| crystal | space group | case | method | remark | result | measured |
|---|---|---|---|---|---|---|
| Mn2Rh3O8H | R-3m | - | r2SCAN meta-GGA | - | formation energy -1.33 eV/atom | - |
| Cu2OsSbO6 | R-3 | - | r²SCAN+U | - | stabilisation energy of the lowest-energy order found (collinear or non-collinear) with respect to the candidate's own magnetic order 0.8 meV per magnetic atom; stabilisation energy of non-collinear magnetic order at fixed crystal structure 1.1 meV per magnetic atom; angle between the nearest non-collinear spins 120 deg; noncollinear stabilization energy relative to the most stable collinear configuration 0.8 meV per magnetic atom; energy lowering from the most stable planar or collinear to a non-coplanar spin structure 0.0 meV per magnetic atom; energy of the FM state above the lowest magnetic order (collinear or noncollinear) 27 meV per magnetic atom | - |
| Ta2RuAu | Pmma | - | r2SCAN meta-GGA | - | ρ_calc 16.46 g/cc; E_compound − E_competing phases 29 meV atom⁻¹; crystal binding energy relative to isolated atoms 6.67 eV/atom; density of states at the Fermi level 0.42 per eV per atom | - |
| In2SnO2 | P-3 | - | r²SCAN+rVV10 | - | formation energy -1.20 eV/atom | - |
| BaCo4F12 | C2/m | - | r²SCAN+U | - | bulk elastic modulus 79 GPa | - |
| CoPd17Si9 | Amm2 | double counting: fixed, bands: pbesol, kelvin: 600 | PBEsol+DMFT at 600 K with a fixed double counting | - | magnetic-ion contribution to the states at the poorer edge of the DMFT gap (0 if there is no gap or a wide band sets it) 0.00 % | - |
| Mg2Sc2Se5 | C2/m | - | r²SCAN+rVV10 | - | formation energy -1.74 eV/atom | - |
| TaRh2 | Pnma | - | r2SCAN meta-GGA | - | formation energy -0.62 eV/atom | - |
| CaMg15Si8 | Pm | - | r2SCAN meta-GGA | - | bulk elastic modulus 58 GPa | - |
| PdSc2O4 | P21/c | - | r2SCAN meta-GGA | - | mean atomic volume 11.7 Å³ per atom | - |
| α-B2O3 | - | - | derived from diffusion Monte Carlo on cohesion (with LDA's fixed nodes) and from the RPA on formation and cohesion (on r²SCAN's orbitals) | - | RPA underestimate of E_coh 0.44 eV/atom | - |
| CsAgI2 | I4/mcm | - | HSE06 hybrid DFT | - | computed energy band gap 3.69 eV | - |
| PdOsS3 | Pna21 | - | r²SCAN+rVV10 | - | formation energy -0.28 eV/atom | - |
| Hf3Fe6H8 | I41/a | - | r2SCAN meta-GGA | - | rigidity modulus 67 GPa; Young's modulus 176 GPa | - |
| MnNi3Al4 | R-3m | - | r2SCAN meta-GGA | - | magnetization M 0.00 μB per atom | - |
| Ni(OH)F | R3m | - | r²SCAN+U+rVV10 | - | bulk elastic modulus 83 GPa | - |
| ZrTi3N4 | Cmmm | - | r2SCAN meta-GGA | - | ρ_calc 5.94 g/cc; E_compound − E_competing phases 53 meV atom⁻¹; crystal binding energy relative to isolated atoms 6.75 eV/atom; density of states at the Fermi level 0.42 per eV per atom | - |
| ordered GaTe0.5Se0.5 | Cm | - | G0W0 with spin-orbit coupling | - | computed energy band gap 1.52 eV | GaTe0.5Se0.5 (alloy, monoclinic, C2/m): band gap 1.8 eV (nanostructure, photoluminescence) |
| Sr4PbTe5 | I4/m | - | HSE06 hybrid DFT | - | computed energy band gap 2.40 eV | - |
| V(AsO4)F | P2/c | - | r²SCAN+U+rVV10 | - | magnetization M 0.00 μB per atom | - |
| Fe6Zn | R-3m | - | r2SCAN meta-GGA | - | ρ_calc 7.90 g/cc; E_compound − E_competing phases 9 meV atom⁻¹; crystal binding energy relative to isolated atoms 4.21 eV/atom; density of states at the Fermi level 0.64 per eV per atom | - |
| NaBaTaReO6 | F-43m | (110) surface plane | DFT (PBEsol) | - | E_surf 1.50 J/m^2 | - |
| RbSmGaH7 | P2/c | - | r2SCAN meta-GGA | 4f moments left out | magnetization M 0.00 μB per atom | - |
| RuV2O6 | Pbcn | - | r²SCAN+U | - | formation energy -2.03 eV/atom | - |